DFT (PBEsol) gives a two-dimensional structure of B₆C₃SeS₂ a computed widest gap near the Fermi level of 1.109 eV and a computed gap between filled and empty levels of 1.109 eV.
PET-MAD-S 1.6 (machine-learned potential) gives In₃P₂Sb [C222₁] a bulk modulus of 57 GPa.
PBE+D3(BJ) predicts that the Hᵢ× defect in ordered Hf₀.₇₅Zr₀.₂₅S₂ [P3̄m1] (36-atom simulation cell, with respect to the elemental phases) has a defect formation energy of 0.76 eV.
DFT (PBEsol) predicts that a (101̄0) slab of Ga₃PAs₂ [P6₃mc] (6.8 Å thick film) has an ionization energy of 5.01 eV.
r2SCAN+D3(BJ) gives Al₄PSbAs₂ [Cm] a volume of 23.5 Å³/atom.
DFT-LDA predicts that ordered AlP₀.₅As₀.₅ [R3m] has an energy of formation of -0.53 eV/atom.
Experiment gives PtGe (Pnma) a formation enthalpy of -90.79 kJ/mol (direct synthesis calorimetry). DFT-LDA predicts that MnP-type PtGe has an energy of formation of -0.51 eV/atom.
MACE-MPA-0+D3(BJ) (machine-learned potential) gives a sheet of Hf2TiS3Se3 [Cm] (2 layers) a cleavage energy of 0.49 J/m2.